First-principles data

Within PBEsol, Sn2ZrSiGe4 (Cm) (Cm order with 0% unlike pairs) is found to have a volume of 25 Å³/atom.

Within WC, TiGeO4 (No. 216) (at 6 GPa) is found to have a volume of 21 Å³/atom.

Experiment gives Si (Fd-3m) a volume of 20.02 Å³/atom (300 K, diffraction). elemental silicon-I was studied in LDA, where its volume equals 20 Å³/atom.

As measured, CuScO2 (P63/mmc) at ambient pressure has a volume of 12.74 Å³/atom (290 K, diffraction). Within PBE+D3(BJ), CuScO2 (Fm-3m) (at 8 GPa) is found to have a volume of 9 Å³/atom.

Experimentally, BN (F-43m) has a volume of 5.91 Å³/atom (diffraction). Within vdW-DF-C09, BN (P63/mmc) (started as NiAs type) is found to have a volume of 5 Å³/atom.

Zr2Fe2AsI (R3m) was studied in MACE-MPA-0 (machine-learned potential), where its volume equals 17 Å³/atom.

AgSe (No. 216) was studied in PBE+D3(BJ), where its volume equals 26 Å³/atom.

Within LDA, MnTiSr2S6 (No. 225) is found to have a volume of 19 Å³/atom.